With WC, we obtain for H3 Li2 Na1 in P-3m1 (-1% axial strain in the [11-20] direction) a calculated band gap of 3.6 eV.
Calculations on BaSrV2O6 in P-6m2 (spins ferromagnetic) with DFT (PBEsol) yield a volume of 13 Å³ per atom.
With PET-OMat-S (machine-learned potential), we obtain for B2 Fe1 Ni1 in Pmn2_1 (remark: doubtful: it relaxed to a cell whose proportions differ from the given one's by over 8%) an energy of formation of -0.3 eV per atom.
With DFT (PBE), we obtain for Mo2 Se8 V1 W1 in Pm a density of states within about 0.4 eV of the Fermi level of 0.383 states/eV per atom.
With DFT (PBEsol), we obtain for Br3 Li4 Sb3 in Cm a mean distance from the Li site to its first shell of neighbours of 3.279 Å.
With r2SCAN+D4, we obtain for ordered CdS0.5Se0.5 in R3m (+5.4% [11-20]/[0001] shear strain) a calculated band gap of 1.0 eV.
Calculations on ordered Hg0.4Mg0.6S0.8Se0.2 in R3m with SevenNet-0 (machine-learned potential) yield a volume of 25 Å³ per atom.
With GFN1-xTB (tight binding), we obtain for C1 N3 Ti4 in Cmmm ((001) biaxial strain, ε = +1%) a volume of 9 Å³ per atom.
Calculations on Ge1 Si5 in Imm2 (+1% axial strain in the [001] direction) with DFT (PBEsol) (remark: without LO-TO splitting) yield a top optical phonon of 497 cm⁻¹.
With Stillinger-Weber (force field), we obtain for ordered ZnSe0.25S0.75 in P-43m a volume of 21 Å³ per atom.
Calculations on Cu1 Ge2 O6 Sn3 in P4mm with rev-vdW-DF2 yield a lattice constant a of 3.769 Å, a lattice constant c of 13.63 Å, a density of 5.669 g/cm³ and a mean distance to the nearest neighbour of 2.118 Å.
With DFT (PBE), we obtain for N5 Nb3 Ti2 in R-3m an elastic constant C33 of 441.2 GPa, an elastic constant C44 of 200.7 GPa, a Poisson's ratio (Hill average) of 0.284, a longitudinal speed of sound in a polycrystal of 8.306 km/s, a transverse speed of sound in a polycrystal of 4.564 km/s and an elastic Debye temperature of 695.8 K.
With GW (G0W0@PBE), we obtain for ordered Mg0.5Zn0.5O in P4/mmm ((001) biaxial strain, ε = +2%) a calculated smallest direct gap of 3.829 eV. Experimentally, Mg0.5Zn0.5O (alloy, P63mc) has a band gap of 4.5 eV (film).
With PET-OMat-S (machine-learned potential), we obtain for ordered In0.8Al0.2P in R3m ((10-10) biaxial strain, ε = +1.2%) an energy relative to the unstrained cell of 2.835 meV/atom and a mean in-plane stress, positive in tension of 1.461 GPa.
With DFT (PBE), we obtain for As1 Er1 La1 P1 in R3m (+1.5% uniaxial deformation along [0001], cell otherwise fixed) a mean Fermi velocity of 1.200 10⁵ m/s, a largest spin moment on one atom of 2.722 μB, an energy relative to the unstrained cell of 1.978 meV/atom and a uniaxial stress, positive in tension of 1.558 GPa.
Calculations on a 2D sheet of MoTe2 (molybdenum ditelluride) with DFT (PBEsol) yield a calculated smallest direct gap of 1.206 eV.